DFT results

HgPbI2 (#160) was studied in r2SCAN+rVV10, where its computed lowest direct bandgap including spin-orbit interaction equals 1.34 eV.
Within r2SCAN+rVV10, CsICl3 (#139) is found to have a computed lowest direct bandgap including spin-orbit interaction of 1.46 eV.
Au3La3Sb4 (#220) was studied in r2SCAN+rVV10, where its computed lowest direct bandgap including spin-orbit interaction equals 0.73 eV. Measurements on it find a smallest direct gap of 0.7 eV (polycrystal, optical reflectivity).
Within r²SCAN, K3AgPb2O6 (C2/m) is found to have a computed lowest direct bandgap including spin-orbit interaction of 0.41 eV.
Within r²SCAN, AuYS2 (#62) is found to have a computed lowest direct bandgap including spin-orbit interaction of 2.32 eV.
Within r²SCAN, TaLiSeS (#186) is found to have a computed lowest direct bandgap including spin-orbit interaction of 1.48 eV.
Within r2SCAN+rVV10, RbSiTe3 (#2) is found to have a computed lowest direct bandgap including spin-orbit interaction of 1.27 eV.
PdS6I2 (#2) was studied in r2SCAN+rVV10, where its computed lowest direct bandgap including spin-orbit interaction equals 0.97 eV.